Calculated properties

HSEsol gives Sr2Ti3O8 (#12) a volume per atom of 12.9 A^3/atom.
r2SCAN meta-GGA predicts that Sc7Ge2Te2 (#44) has a volume per atom of 22.4 A^3/atom.
r²SCAN+rVV10 predicts that VZn2 (#65) has a volume per atom of 13.8 A^3/atom.
HSE06 hybrid DFT predicts that neodymium oxytelluride (#139) has a volume per atom of 21.2 A^3/atom. Measurements on it find a volume of 20.75 Å³/atom (diffraction).
r2SCAN meta-GGA gives BaSn3 (P63/mmc) a volume per atom of 32.3 A^3/atom. When BaSn3 (P63/mmc) is measured, the volume is 30.93 Å³/atom (120 K, diffraction).
r2SCAN meta-GGA gives TiGe2O6 (#136) a volume per atom of 9.7 A^3/atom.
HSEsol predicts that InAl3Te4 (P63mc) has a volume per atom of 32.0 A^3/atom.
r2SCAN meta-GGA gives Ba2MgO3 (#15) a volume per atom of 17.7 A^3/atom.